Within r2SCAN shifted to the HSE06 gap, BaScO2F (P4/mmm) is found to have a refractive index at long wavelengths of 1.89, an electronic permittivity of 3.57, a refractive index at 589 nm of 1.92, a birefringence at long wavelengths of 0.092, a birefringence at 589 nm of 0.102 and a Abbe number of 41.
orthorhombic YInO₃ was studied in r2SCAN shifted to the HSE06 gap, where its refractive index at long wavelengths equals 1.99, its electronic permittivity equals 3.95, its refractive index at 589 nm equals 2.02, its birefringence at long wavelengths equals 0.039, its birefringence at 589 nm equals 0.040 and its Abbe number equals 38.
Within r2SCAN+rVV10 shifted to the HSE06 gap, K₂BaCeS₄ (Imma) is found to have a refractive index at long wavelengths of 2.20, an electronic permittivity of 4.83, a refractive index at 589 nm of 2.51, a birefringence at long wavelengths of 0.176, a birefringence at 589 nm of 0.331 and an onset of direct absorption at 1 per μm of 2.20 eV.
Within r2SCAN+rVV10 shifted to the HSE06 gap, KNa₂PS₄ (I-42m) is found to have a refractive index at long wavelengths of 1.93, an electronic permittivity of 3.72, a refractive index at 589 nm of 1.98, a birefringence at long wavelengths of 0.022, a birefringence at 589 nm of 0.025 and a Abbe number of 24.
Within r2SCAN shifted to the HSE06 gap, Ba₃YIrO₆ (R-3c) is found to have a refractive index at long wavelengths of 2.13, an electronic permittivity of 4.56, a refractive index at 589 nm of 2.21, a birefringence at long wavelengths of 0.114, a birefringence at 589 nm of 0.137 and a Abbe number of 20.
Within r2SCAN shifted to the HSE06 gap, AuInS (P2₁/c) is found to have a refractive index at long wavelengths of 3.42, an electronic permittivity of 11.7, a refractive index at 589 nm of 4.38, a birefringence at long wavelengths of 0.979, a birefringence at 589 nm of 1.746 and an onset of direct absorption at 1 per μm of 1.51 eV.
Within r2SCAN shifted to the HSE06 gap, K2Pt(CO3)2 (C2/m) is found to have a refractive index at long wavelengths of 1.70, an electronic permittivity of 2.88, a refractive index at 589 nm of 1.72, a birefringence at long wavelengths of 0.176, a birefringence at 589 nm of 0.191 and a Abbe number of 41.
BaIn₂Te₄ (I4/m) was studied in r2SCAN+rVV10 shifted to the HSE06 gap, where its refractive index at long wavelengths equals 2.81, its electronic permittivity equals 7.87, its refractive index at 589 nm equals 3.29, its birefringence at long wavelengths equals 0.224, its birefringence at 589 nm equals 0.345 and its onset of direct absorption at 1 per μm equals 2.40 eV.
Within r2SCAN+rVV10 shifted to the HSE06 gap, Fr3NpCl6 (C2/m) is found to have a refractive index at long wavelengths of 1.64, an electronic permittivity of 2.70, a refractive index at 589 nm of 1.66, a birefringence at long wavelengths of 0.031, a birefringence at 589 nm of 0.036 and a Abbe number of 41.
Within r2SCAN shifted to the HSE06 gap, MgTa₂O₆ (Pbcn) is found to have a refractive index at long wavelengths of 2.04, an electronic permittivity of 4.16, a refractive index at 589 nm of 2.08, a birefringence at long wavelengths of 0.067, a birefringence at 589 nm of 0.072 and a Abbe number of 38. Experiment gives MgTa2O6 (P42/mnm) a refractive index of 2.07 (in the basal plane, direct focusing in a polarizing microscope).
Within r2SCAN+rVV10 shifted to the HSE06 gap, C₈H₁₀N₈O₂ (P2₁/c) is found to have a refractive index at long wavelengths of 1.83, an electronic permittivity of 3.37, a refractive index at 589 nm of 1.91, a birefringence at long wavelengths of 0.550, a birefringence at 589 nm of 0.646 and a Abbe number of 14.
KLuP2O7 (P21/c) was studied in r2SCAN shifted to the HSE06 gap, where its refractive index at long wavelengths equals 1.57, its electronic permittivity equals 2.47, its refractive index at 589 nm equals 1.58, its birefringence at long wavelengths equals 0.015, its birefringence at 589 nm equals 0.017 and its Abbe number equals 75.
Within r2SCAN shifted to the HSE06 gap, CsHS₂O₇ (P-1) is found to have a refractive index at long wavelengths of 1.54, an electronic permittivity of 2.36, a refractive index at 589 nm of 1.55, a birefringence at long wavelengths of 0.035, a birefringence at 589 nm of 0.035 and a Abbe number of 78.
Ba₂LaBiO₆ (I4/m) was studied in r2SCAN shifted to the HSE06 gap, where its refractive index at long wavelengths equals 2.03, its electronic permittivity equals 4.14, its refractive index at 589 nm equals 2.09, its birefringence at long wavelengths equals 0.039, its birefringence at 589 nm equals 0.043 and its Abbe number equals 25.
Within r2SCAN+U+rVV10 shifted to the HSE06 gap, Cs2MnAuBr6 (I4/mmm) is found to have a refractive index at long wavelengths of 2.52, an electronic permittivity of 6.33, a refractive index at 589 nm of 1.65, a birefringence at long wavelengths of 0.588, a birefringence at 589 nm of 0.378 and an onset of direct absorption at 1 per μm of 1.02 eV.
Within r2SCAN+rVV10 shifted to the HSE06 gap, ordered Ba₀.₂₅Ca₀.₇₅Se (P4/mmm) is found to have a refractive index at long wavelengths of 2.24, an electronic permittivity of 5.01, a refractive index at 589 nm of 2.36, a birefringence at long wavelengths of 0.002, a birefringence at 589 nm of 0.004 and a Abbe number of 13.